DFT results

GaPt3 (I4/mcm)
functional: GGA-PBE
formation energy per atom: -0.44 eV per atom
measured: GaPt3 (Pm-3m): formation enthalpy = -0.428 eV/atom (powder, direct synthesis calorimetry at 1373 K)

AsCsHgS4 (I-4)
functional: HSE
calculated minimum direct band gap: 3.37 eV

LiIrPtZn (I4/mmm)
functional: r2SCAN+rVV10
B0: 171 GPa

Nb3Si (Pnma)
functional: r²SCAN
formation energy per atom: -0.42 eV per atom

TlGe2Te3 (C2/m)
functional: HSEsol
calculated VBM–CBM gap: 0.59 eV

Cs3Pb5PdTe (P21/m)
functional: r2SCAN+rVV10
density: 6.78 g/cm³
formation energy ΔEcp relative to the most competing phases: 21 meV per atom
cohesive energy Ec: 3.00 eV per atom
total density of states (TDOS) at EF: 0.20 per eV per atom

BrI3Zn (Fddd)
functional: GGA-PBE
cell volume per atom: 126.8 Å3/atom

Cl4F2K2V (C2/m)
functional: r2SCAN+rVV10
net spin moment: 0.00 μB/atom

Cs2ReI6 (Fm-3m)
functional: GGA-PBE
formation energy per atom: -0.72 eV per atom

LaRu3Zn2 (P6/mmm)
functional: r²SCAN
maximum local magnetic moment: 0.98 Bohr magnetons
saturation magnetic polarisation Js: 0.00 T
modulus of the electron spin polarization P(EF): 0.0 %
energy by which FM order is favored over the best competing order: -5 meV per magnetic atom

BiEuRb (P4/nmm)
functional: r2SCAN+rVV10
cell volume per atom: 44.8 Å3/atom

Hg2Se2W (R3m)
functional: HSEsol
net spin moment: 0.00 μB/atom

RhTe4Y3 (R3m)
functional: HSE
calculated minimum direct band gap: 1.32 eV

FeLaMoO6 (P21/m)
functional: r2SCAN+U
density: 5.47 g/cm³
formation energy ΔEcp relative to the most competing phases: 49 meV per atom

Cl4F2TcV (C2/m), transition: Curie
functional: r2SCAN linear response, mean field
mean-field Curie temperature from linear-response theory: 584 K

CrMnO4Tl (P21/m)
functional: r2SCAN+rVV10
shear modulus: 34 GPa
Young's modulus of elasticity: 89 GPa

GePtRh (Pnma)
functional: r²SCAN
density: 14.00 g/cm³
formation energy ΔEcp relative to the most competing phases: 12 meV per atom
cohesive energy Ec: 5.44 eV per atom
total density of states (TDOS) at EF: 0.52 per eV per atom

fluorite O2Th
functional: HSE
calculated minimum direct band gap: 6.21 eV
measured: band gap = 6.0 eV (fluorite)

Al8Cu4Ni (R-3m)
functional: r²SCAN
formation energy per atom: -0.30 eV per atom

CuInTe2 (I-42d)
functional: HSE06 with spin-orbit coupling
fraction of the CBM spin texture along a single axis (HSE06): 50 %
HSE06-calculated overall uniaxial share of spin polarisation at the conduction band edge: 50 %
HSE06 VBM valley splitting: 0.000 meV
difference between the minimum direct gap and the fundamental gap (HSE06+SOC): 0.00 eV

F4SbTl (P21/c)
functional: r²SCAN
net spin moment: 0.00 μB/atom

Cl3CsSc (P63/mmc)
functional: HSE
calculated minimum direct band gap: 0.93 eV

chalcopyrite BeN2Si (I-42d)
functional: r2SCAN+rVV10
density: 3.26 g/cm³
formation energy ΔEcp relative to the most competing phases: -148 meV per atom
cohesive energy Ec: 6.03 eV per atom
measured: BeN2Si (wurtzite, P63mc): density = 3.24 g/cm³ (calculated from lattice parameters, X-ray)

Cl2NbO (C2)
functional: GGA-PBE
formation energy per atom: -1.86 eV per atom